Computed values

[HSE06@PBE] Ga2AlAs3 (Cm): calculated bandgap energy = 1.52 eV
[HSE06] Al6As2PSb3 (Pm): calculated bandgap energy = 1.22 eV
[PBE0@PBE] Al2SSe (P-6m2): calculated bandgap energy = 2.65 eV
[r2SCAN] MoS8Ta2Ti (Pmm2), +1% biaxial strain in the (010) plane: calculated bandgap energy = 0.00 eV
[HSE06] CrLiS2 (C2/m), +0.8% biaxial strain in the (001) plane: calculated bandgap energy = 2.15 eV
[PBEsol] Fe2OSe (R-3m), on the lattice of Cd2OSe: calculated bandgap energy = 0.00 eV
[HSE06@PBE] Br2CdI2Zn (Pmm2): calculated bandgap energy = 2.87 eV
[vdW-DF-cx] GaIn2O6Y (R3), on the lattice of ScIn2GaO6: calculated bandgap energy = 2.29 eV
[PBEsol] VMo3N4 (P-3m1), +2% biaxial strain in the (0001) plane, other dimensions held: calculated bandgap energy = 0.00 eV
[PBE+D4] AuGaSSe (Cm): calculated bandgap energy = 0.00 eV
[HSE06@PBE] SnBi4Te7 (P-3m1), +0.75% biaxial strain in the (0001) plane (remark: doubtful: the step to a band edge, which was taken from another method's bands, may not hold here): calculated bandgap energy = 0.51 eV
[RPBE] MnS2 (Pnnm): calculated bandgap energy = 0.00 eV [experimental value: MnS2 (Pa-3): band gap 2.0 eV (approximate value quoted from Zhou et al.)]